Simulation summary

DFT-PBEsol run on Ga2BAs3 (P3m1) (remark: doubtful: the gap is so narrow that the bands may be crossed or inverted) finished: calculated minimum vertical band gap = 0.084 eV
evGW@r2SCAN run on NaLiAu2F8 (C2/m), +2.4% biaxial strain in the (001) plane finished: calculated minimum vertical band gap = 8.128 eV
AM05 run on trigonal SiC (#156), -3% strain applied along the [112̄0] axis finished: calculated minimum vertical band gap = 2.547 eV [observed: unstrained SiC (3C, F-43m): smallest direct gap = 6.0 eV (298 K)]
PBE0 run on FeBiTe (P21/c) (remark: doubtful: the cells may differ in a second way, such as a distortion that only some of them made, so their differences needn't come from the stated change) finished: calculated minimum vertical band gap = 1.596 eV
GLLB-SC run on LiIO3 (P63), at 10 GPa finished: calculated minimum vertical band gap = 5.570 eV
DFT (LDA) run on tetragonal Al₂GaP₃ (#119), P = 0.5 GPa finished: calculated minimum vertical band gap = 1.703 eV
DFT-HSE06 run on Sr2YNbO6 (C2/m) finished: calculated minimum vertical band gap = 4.920 eV [observed: Sr2YNbO6 (P21/c): band gap = 3.9 eV (powder, diffuse reflectance)]
BLYP run on monoclinic GeZr₂O₆ (#8) finished: calculated minimum vertical band gap = 2.724 eV
DFT-PBEsol run on zincblende GaAs, biaxially strained by -1% in the (110) plane finished: calculated minimum vertical band gap = 0.469 eV [observed: unstrained GaAs (zincblende, F-43m): band gap = 1.43 eV]
DD-PBE0 run on delafossite GaCuO₂ (#166) finished: calculated minimum vertical band gap = 3.780 eV [observed: GaCuO2 (Pna21): band gap = 1.47 eV (powder, diffuse reflectance absorption edge)]
DFT-HSE06 run on monoclinic ordered SrGe₂Sb₁.₅As₀.₅ (#8), lattice fixed to that of Sr₂Sn₄Sb₃As finished: calculated minimum vertical band gap = 0.254 eV
rev-vdW-DF2+U run on chalcostibite CuSbS₂, biaxially strained by +2.4% in the (100) plane finished: calculated minimum vertical band gap = 0.830 eV [observed: unstrained CuSbS2 (Pnma): smallest direct gap = 1.6 eV (300 K, optical absorption)]
DFT-HSE06 run on rhombohedral PbPt₂Zr₂Si (#160) finished: calculated minimum vertical band gap = 1.669 eV
DD-RSH-CAM run on orthorhombic TaLaO₄ (#36), biaxially strained by +3% in the (100) plane finished: calculated minimum vertical band gap = 6.631 eV
rev-vdW-DF2 run on rhombohedral ordered CdSe₀.₂Te₀.₈ (#160), biaxially strained by -2% in the (0001) plane finished: calculated minimum vertical band gap = 0.196 eV [observed: unstrained CdSe0.2Te0.8 (alloy, F-43m): band gap = 1.43 eV (photoluminescence)]
DFT-r2SCAN run on monoclinic CdCsAs (#12) finished: calculated minimum vertical band gap = 1.016 eV